Compound & Space group & experiment & Method & Remark & Result \\
\hline
Mn$_{12}$F$_{23}$ & No. 65 & - & r2SCAN+U+rVV10 & the magnetic order is undecided & maximum local magnetic moment 4.26 Bohr magnetons; spontaneous magnetization 0.00 T; energy of the lowest non-ferromagnetic order relative to the ferromagnetic state -12 meV per magnetic atom \\
Cu5Pd2O8 & Immm & - & r2SCAN & - & maximum local magnetic moment 0.64 Bohr magnetons; spontaneous magnetization 0.06 T; absolute spin polarisation at the Fermi level 85 %; energy of the lowest non-ferromagnetic order relative to the ferromagnetic state -23 meV per magnetic atom \\
LuFe4Si2 & Cmmm & - & r2SCAN & - & maximum local magnetic moment 2.45 Bohr magnetons; spontaneous magnetization 1.05 T; absolute spin polarisation at the Fermi level 44 %; energy of the lowest non-ferromagnetic order relative to the ferromagnetic state 9 meV per magnetic atom \\
Fe$_{7}$GaN$_{2}$ & No. 225 & - & r2SCAN & - & maximum local magnetic moment 3.18 Bohr magnetons; spontaneous magnetization 1.86 T; absolute spin polarisation at the Fermi level 73 %; energy of the lowest non-ferromagnetic order relative to the ferromagnetic state 24 meV per magnetic atom \\
cerium tantalate & No. 36 & - & r2SCAN & - & maximum local magnetic moment 0.94 Bohr magnetons; spontaneous magnetization 0.14 T; energy of the lowest non-ferromagnetic order relative to the ferromagnetic state 1 meV per magnetic atom \\
cobalt monosulfide & No. 166 & - & r2SCAN & - & maximum local magnetic moment 1.09 Bohr magnetons; spontaneous magnetization 0.00 T; absolute spin polarisation at the Fermi level 0.0 %; energy of the lowest non-ferromagnetic order relative to the ferromagnetic state -46 meV per magnetic atom \\
NaZnNiF$_{6}$ & No. 1 & - & r2SCAN+U & - & maximum local magnetic moment 1.02 Bohr magnetons; spontaneous magnetization 0.11 T; energy of the lowest non-ferromagnetic order relative to the ferromagnetic state 8.9 meV per magnetic atom \\
BaCuSi2O6 & P4/mmm & - & r2SCAN+rVV10 & - & maximum local magnetic moment 0.67 Bohr magnetons; spontaneous magnetization 0.00 T; energy of the lowest non-ferromagnetic order relative to the ferromagnetic state -8.3 meV per magnetic atom \\
Na3Ru4O12 & R-3m & - & r2SCAN & - & maximum local magnetic moment 1.34 Bohr magnetons; spontaneous magnetization 0.23 T; absolute spin polarisation at the Fermi level 56 %; energy of the lowest non-ferromagnetic order relative to the ferromagnetic state -90 meV per magnetic atom \\
bismuth nickelate & No. 161 & BiNiO3 (P-1): ordered moment = 1.76 μB (for Ni, 5 K, neutron powder diffraction) & r2SCAN+U & - & maximum local magnetic moment 1.41 Bohr magnetons; spontaneous magnetization 0.20 T; absolute spin polarisation at the Fermi level 100 %; energy of the lowest non-ferromagnetic order relative to the ferromagnetic state 38 meV per magnetic atom \\
ZnMnF$_{4}$ & No. 14 & - & r2SCAN+U & - & maximum local magnetic moment 4.24 Bohr magnetons; spontaneous magnetization 0.00 T; energy of the lowest non-ferromagnetic order relative to the ferromagnetic state -9 meV per magnetic atom \\
LiMgCo$_{2}$H$_{6}$ & No. 123 & - & r2SCAN & - & maximum local magnetic moment 0.88 Bohr magnetons; spontaneous magnetization 0.00 T; absolute spin polarisation at the Fermi level 0.0 %; energy of the lowest non-ferromagnetic order relative to the ferromagnetic state -53 meV per magnetic atom \\
ZrMnPd2 & Fm-3m & - & r2SCAN & - & maximum local magnetic moment 4.28 Bohr magnetons; spontaneous magnetization 0.80 T; absolute spin polarisation at the Fermi level 5 %; energy of the lowest non-ferromagnetic order relative to the ferromagnetic state 6 meV per magnetic atom \\
L12 VPd$_{3}$ & - & - & r2SCAN & - & maximum local magnetic moment 1.95 Bohr magnetons; spontaneous magnetization 0.00 T; absolute spin polarisation at the Fermi level 0.0 %; energy of the lowest non-ferromagnetic order relative to the ferromagnetic state -46 meV per magnetic atom \\
Li2ZnV3O8 & R3 & - & r2SCAN+U & the magnetic order is undecided & maximum local magnetic moment 0.76 Bohr magnetons; spontaneous magnetization 0.25 T; energy of the lowest non-ferromagnetic order relative to the ferromagnetic state 0.0 meV per magnetic atom \\
CdV$_{2}$(P$_{2}$O$_{7}$)$_{2}$ & No. 2 & - & r2SCAN+U & the magnetic order is undecided & maximum local magnetic moment 1.53 Bohr magnetons; spontaneous magnetization 0.19 T; energy of the lowest non-ferromagnetic order relative to the ferromagnetic state 0.0 meV per magnetic atom \\